First-principles data

Compound, Symmetry, experiment, Functional, Computed band-gap energy [eV]
Al1 K1 O4 Si1, "P31c, no. 159", -, HSE06 hybrid DFT, 6.39
lead(II) tungstate (PbWO4), "I4_1/amd, no. 141", PbWO4 (I41/a): optical gap 4.3 eV (exciton peak from polarized reflectivity), r2SCAN+rVV10, 3.89
baddeleyite-type scandium oxyfluoride, -, -, HSE06 hybrid DFT, 6.45
K2PtCl6-type thallium zirconium chloride, -, -, HSE06 hybrid DFT, 4.67
lanthanum yttrium sulfide (LaYS3), "R3c, no. 161", LaYS3 (P21/m): band gap 2.0 eV (at an unstated temperature), HSE06 hybrid DFT, 3.55
As1 Cu1 P2 Si2, "Cc, no. 9", -, HSE06 hybrid DFT, 1.00
Mg2 Mn3 S2 Se3, "I4/mmm, no. 139", -, r2SCAN meta-GGA, 1.62
Ca5 Mg1 P4, "Pnma, no. 62", -, r2SCAN+rVV10, 1.53